When half-Heusler FeVSb (+1.5% strain applied along the [001] axis) is calculated with DFT-PBEsol (remark: without LO-TO splitting), the highest zone-center phonon frequency is 280 cm⁻¹. When Cs2Pb2BrCl5 (Cm) is calculated with DFT-PBEsol (remark: without LO-TO splitting), the highest zone-center phonon frequency is 224 cm⁻¹. When Zn2HgCdSe4 (P-42m) is calculated with MACE-MPA-0 (machine-learned potential) (remark: without LO-TO splitting), the highest zone-center phonon frequency is 184 cm⁻¹. We ran rigid-ion Morse (force field) on ilmenite-type MgGeO3 (R-3) (+1.5% biaxial strain in the (10-10) plane) (remark: without LO-TO splitting) and found that its highest zone-center phonon frequency is 846 cm⁻¹. In experiments on unstrained MgGeO3 (R-3), the highest zone-centre phonon is 719 cm⁻¹ (powder, 293 K, Raman spectroscopy). We ran DFT-PBEsol on Zn2Pd2La4BC (I4/mmm) (+2.4% strain applied along the [100] axis) (remark: without LO-TO splitting) and found that its highest zone-center phonon frequency is 809 cm⁻¹. When beta-MoSi2 ((10-10) in-plane biaxial strain of +1.2%) is calculated with DFT-r2SCAN (remark: without LO-TO splitting), the highest zone-center phonon frequency is 404 cm⁻¹. In the lab, unstrained MoSi2 (I4/mmm) shows a highest zone-centre phonon of 440 cm⁻¹ (Raman scattering). When Al6InSb3As4 (C2/m) (at p = 2 GPa) is calculated with DFT-PBEsol (remark: without LO-TO splitting), the highest zone-center phonon frequency is 285 cm⁻¹. We ran HSE06+D3(BJ) on BiS2 (C2/m) (remark: without LO-TO splitting) and found that its highest zone-center phonon frequency is 529 cm⁻¹.